DFT results

At the DFT (r2SCAN) level, AlB2-type vanadium diboride shows a second-order elastic constant C13 of 125.0 GPa, a second-order elastic constant C33 of 512.8 GPa, a second-order elastic constant C44 of 235.1 GPa, a Poisson's ratio (Hill) of 0.164, an aggregate compressional wave velocity VP of 11.10 km/s and an aggregate shear-wave velocity VS of 7.034 km/s.

At the hybrid DFT (HSE06) level, Au4Al4TeSe7 (Pm) shows a calculated smallest direct gap of 2.575 eV.

At the PET-MAD-S 1.6 (machine-learned potential) level, Na3SiH7 (P4/mbm) shows a lowest zone-center optical phonon frequency (negative if imaginary) of -227.9 cm⁻¹.

At the HISS level, C14H18Ag2Cl4N2 (C2/m) (+1.5% biaxial strain in the (001) plane) (remark: doubtful) shows an average electron effective mass of 1.38 mₑ.

Experiment gives CdSe (P63mc) a volume of 28.05 Å³/atom (diffraction). According to rev-vdW-DF2, CdSe (P63/mmc) (started as NiAs type) has an atomic volume of 23 Å3/atom.

According to DFT (r2SCAN), Hg5S2SeTe2 (C2/m) has a ρ of 9.381 g/cm³, an average nearest-neighbor distance ⟨dNN⟩ of 2.748 angstrom, an a of 13.74 angstrom, a lattice parameter b of 4.118 angstrom, a length of lattice vector c of 10.12 angstrom and a conventional-cell β of 120.0 deg.

According to DFT (r2SCAN), LiZn2ScO4 (I-4) has a calculated electronic band gap of 3.3 eV.

At the DFT (r2SCAN) level, Au2ZnSiS3Te (Cm) (remark: doubtful: it includes the strain energy of another functional's geometry) shows a formation enthalpy of -0.3 eV/atom.

At the DFT (r2SCAN) level, P2S2Se (Immm) shows an atomic volume of 19 Å3/atom.

At the DFT (PBEsol) level, Mg3In2O6 (R3m) shows an atomic volume of 13 Å3/atom.

According to DFT (LDA), Sr4Zn3Ga (Pmm2) (remark: doubtful: it relaxed to a cell whose proportions differ from the given one's by over 8%) has an atomic volume of 28 Å3/atom.

At the GLLB-SC level, HfAl2F8 (C2/m) (-1% biaxial strain in the (010) plane) (remark: doubtful) shows an average electron effective mass of 7.89 mₑ.

At the DFT (LDA) level, TiB12 (Fm-3m) shows a density of states within about 0.4 eV of the Fermi energy of 0.144 states/eV per atom.

At the MACE-MPA-0 (machine-learned potential) level, La2As (I4/mmm) shows an arithmetic mean of the Voigt and Reuss shear moduli of 32.13 GPa, an aggregate Young's modulus Y (VRH) of 81.12 GPa, a second-order elastic constant C11 of 93.71 GPa, a second-order elastic constant C12 of 40.90 GPa, a second-order elastic constant C13 of 37.64 GPa and a second-order elastic constant C33 of 92.17 GPa.

At the r2SCAN+D3(BJ) level, CuO2F (C222_1) (-1% biaxial strain in the (001) plane) shows an a of 5.635 angstrom, a lattice parameter b of 6.220 angstrom, a length of lattice vector c of 4.625 angstrom, a ρ of 4.692 g/cm³, an average nearest-neighbor distance ⟨dNN⟩ of 1.597 angstrom and a min. F–1NN distance of 1.898 angstrom.

According to hybrid DFT (HSE06), VBPO (P4/nmm) has a calculated electronic band gap of 0.0 eV.